Simulation summary

When C6H6 (P21/c) is measured, the volume is 8.58 Å³/atom (296 K, diffraction). Within rVV10, monoclinic benzene (C6H6) (P21/c) is found to have a cell volume per atom of 9.2 Å^3/atom.

ordered Cd0.4Mg0.6S0.6Se0.4 (Imm2) was studied in r²SCAN, where its lattice constant a equals 4.143 Å, its b-axis length equals 4.158 Å, its cell length c equals 29.05 Å, its volumetric mass density equals 3.662 g/cm^3, its average nearest-neighbour interatomic distance equals 2.499 Å and its minimum first-shell coordination distance d_min of Cd equals 2.557 Å.